Experiment gives CuGaSe2 (I-42d) an electron affinity of 4 eV. According to PBE, the (110) facet of chalcopyrite copper gallium selenide (6.0 Å thick film) has a CBM depth below vacuum of 4.55 eV.

At the PBE level, a substitutional Pb impurity at the Ga site (PbGa) (site 1 of 2) in Al1 Ga2 N3 [P6_3mc] (1 out of 12) shows a substitutional energy of 4.24 eV.

At the HSE06@PBE level, the (010) facet of Ag1 Bi2 Br1 S3 [P2_1/m] (10.0 Å thick film) shows a CBM depth below vacuum of 3.93 eV.

In the lab, Ag (Fm-3m) shows a shear modulus of 28 GPa (fcc), a Young's modulus of 79 GPa (fcc), a C11 of 124 GPa (fcc, 298 K), a C12 of 89.7 GPa (single crystal, 293 K, isothermal) and a C44 of 46.1 GPa. According to RPBE, Ag [Fm-3m] has a N(E) within ~0.4 eV of E_F of 0.292 states/eV per atom, a G_H of 22.75 GPa, a Young's modulus (Voigt–Reuss–Hill average) of 61.73 GPa, a stiffness matrix element C11 of 85.70 GPa, a stiffness matrix element C12 of 64.89 GPa and a stiffness matrix element C44 of 38.13 GPa.

At the PBEsol level, GeSiO4 [Cmmm] shows an a of 6.084 Å, a b lattice parameter of 6.140 Å and a unit-cell parameter c of 2.795 Å.

According to LDA, the (100) facet of Br4 Cd3 F2 [I4/mmm] (15.8 Å thick film) has an IP of 7.06 eV.

When ZrC (Fm-3m) is measured, the volume is 12.98 Å³/atom (298 K, diffraction). According to PBE, B3 zirconium monocarbide has a V/N of 16.5 A^3/atom.

At the PBEsol level, the (10-10) facet of anti-NiAs-type niobium mononitride (7.7 Å thick film) (remark: doubtful: it includes the strain energy of another functional's geometry) shows a surface energy per unit area of 2.51 J/m2.

According to r2SCAN, a neutral vacant O site (VO) (next to 4 Y) in yttrium ruthenate (Y2Ru2O7) [Fd-3m] (44-atom supercell) (remark: doubtful) has a total spin magnetic moment of the cell of 14 μ_B and a max. atomic spin moment m_s of 1.152 μ_B.

At the PBE level, the (010) facet of Au1 Pd1 Sn8 [C222] (5.8 Å thick film) shows a work function of 4.19 eV.

In the lab, bulk TiO2 (rutile, P42/mnm) shows a smallest direct gap of 3.2 eV. At the PBEsol level, the (001) surface of rutile TiO2 [P42/mnm] (5.9 Å film) shows a calculated smallest direct gap of 2.722 eV.

At the PBEsol level, a neutral N interstitial in Pt3PdSi4 [Pm] (32-atom cell, from the pure elements) shows a formation energy of 1.21 eV.

According to LAK, a substitutional Mg impurity at the Si site (MgSi) (next to 1 Ge and 3 Si) in Ge1 Si3 [P3m1] (1 out of 27) (remark: doubtful: it includes the strain energy of another functional's geometry) has a substitutional energy of 2.27 eV.

At the PBE level, RuIrCo3 [I4mm] shows a net magnetic moment μ of 0.89 Bohr magnetons per atom.

According to PBEsol, the (100) surface of Ti2SiGe [C2/m] (6.5 Å film) has a mean nearest-neighbour distance of 2.611 Å, a film thickness (nucleus to nucleus) of 4.488 Å and a shortest interatomic distance of 2.596 Å.

According to PBEsol, the (001) surface of MnAu2 [I4/mmm] (4.3 Å film) has a mean nearest-neighbour distance of 2.770 Å, a film thickness (nucleus to nucleus) of 2.882 Å and a shortest interatomic distance of 2.770 Å.

At the PBE+D3(BJ) level, a nanosheet of Ga2 S1 Se1 [P-3m1] (2-layer) shows a cleavage energy of 0.32 J/m2.

At the r2SCAN level, W substituting for Nb in TaNb2Co3 [P4/mmm] (1 in 8) shows a substitutional energy of 0.77 eV.

According to EAM (force field), Co5 Fe7 Pt2 [Cmmm] (remark: doubtful: it relaxed to a cell whose proportions differ from the given one's by over 8%) has a V/N of 11.6 A^3/atom.

At the PBEsol level, the (010) facet of Co2 Fe1 Mn1 [Immm] (8.1 Å thick film) shows a N(E) within ~0.2 eV of E_F of 1.014 states/eV per atom, a spin polarization around the Fermi energy of -39.55 % and a max. atomic spin moment m_s of 3.442 μ_B.

According to PBE, a substitutional B impurity at the Si site (BSi) (site 2 of 7) in Ge3 Si7 [Cm] (1 out of 21) has an a of 6.751 Å, a b lattice parameter of 3.900 Å, a unit-cell parameter c of 15.97 Å, an average of the 4 shortest interatomic distances from the doping site of 2.122 Å and a volume change per atom of -2.894 %.

According to SevenNet-l3i5 (machine-learned potential), C2 Nb1 Ta1 [P-6m2] has a bulk modulus B_0 of 296 GPa.

At the PET-OMAD-S (machine-learned potential) level, Mo2 Nb1 Ti1 [Imm2] shows a bulk modulus B_0 of 183 GPa.

At the PBE level, the (010) surface of W2MoN3 [Cm] (8.6 Å film) shows a N(E) within ~0.2 eV of E_F of 0.549 states/eV per atom.